First-principles data

| Formula | Space group | System | Method | Remark | Volume [A^3/atom] | observed |
|---|---|---|---|---|---|---|
| HfPd8 | #139 | +3% uniaxial deformation along [001] | r2SCAN+SOC | - | 15.4 | - |
| Ti6O | #163 | (0001) in-plane biaxial strain of +1% | GGA-PBEsol | - | 15.0 | unstrained Ti6O (P-31c): volume 15.49 Å³/atom (diffraction) |
| NbV3O8 | P2/m | - | PET-OMat-S (machine-learned potential) | - | 11.0 | - |
| C6H8B2Te4 | P-1 | at 0.5 GPa | r2SCAN+D3(BJ) | - | 15.7 | - |
| PdPtSi2 | #99 | -1% uniaxial deformation along [100] | HSE03 | - | 14.2 | - |
| ordered Cd0.75Zn0.25S | #166 | - | r²SCAN | - | 19.2 | - |
| Fe6AlGe | #187 | AFM, alternating (0001) planes | r²SCAN | - | 12.3 | - |
| TaMo2Si3C6 | #156 | - | r²SCAN | - | 11.8 | - |
| Sb3AsN12 | #160 | - | r2SCAN+rVV10 | - | 15.8 | - |
| TiNi5 | #65 | (001) in-plane biaxial strain of -1.5% | r2SCAN+rVV10 | - | 10.8 | - |
| CsCl-type AgCd | - | - | WC | - | 18.2 | volume 18.46 Å³/atom (diffraction) |
| Na2NiPbO4 | #10 | - | CHGNet 0.3.0 (machine-learned potential) | - | 12.4 | - |
| CoPt3Ni2Si3 | #44 | +1.5% uniaxial deformation along [001] | HSE | - | 13.3 | - |
| YZr2Au4Zn | R-3m | - | r²SCAN | - | 20.1 | - |
| Be2Ge | #225 | - | MACE-MPA-0 (machine-learned potential) | - | 12.7 | - |
| ZnSiO3 | R3c | - | mBEEF | - | 8.4 | ZnSiO3 (C2/c): volume 11.05 Å³/atom (diffraction) |
| Ni3CuSn3 | #8 | - | MACE-MPA-0 (machine-learned potential) | - | 16.8 | - |
| KIrS2 | P-3m1 | - | GGA-PBEsol | - | 19.9 | - |
| MgZnSiAl2 | #107 | - | r2SCAN+SOC | - | 17.6 | - |
| Mn3Fe2Co2 | #69 | under 6 GPa | MEAM (force field) | doubtful: it relaxed to a cell whose proportions differ from the given one's by over 8% | 11.4 | - |
| orthorhombic perovskite strontium molybdate(IV) | #74 | (001) in-plane biaxial strain of +1.6% | GGA-PBEsol | - | 12.5 | - |
| C6FI2N3O6 | #5 | - | rVV10 | - | 15.9 | - |
| Rb4ZnCdSiSn | Cm | - | HSE | - | 39.1 | - |
| CaMgSn2Al | #119 | - | r²SCAN | - | 25.8 | - |
| Ag2CdSiS2Se2 | #5 | - | GGA-PBEsol | - | 23.1 | - |
| Ba2LuBiO6 | #148 | - | GGA-PBEsol | - | 15.4 | - |
| Li8AgAuBr6 | #71 | - | r²SCAN | - | 20.3 | - |
| V3HfCN3 | #123 | - | r²SCAN | - | 9.9 | - |
| CoNiW2P4 | P-3m1 | - | SevenNet-0 (machine-learned potential) | - | 13.5 | - |
| Ag3HfCl7 | #8 | - | GGA-PBEsol | - | 25.4 | - |
| Hf5C4N | #166 | - | HSE | - | 12.3 | - |
| ScTa2In3 | #65 | - | PET-MAD-S 1.6 (machine-learned potential) | - | 20.3 | - |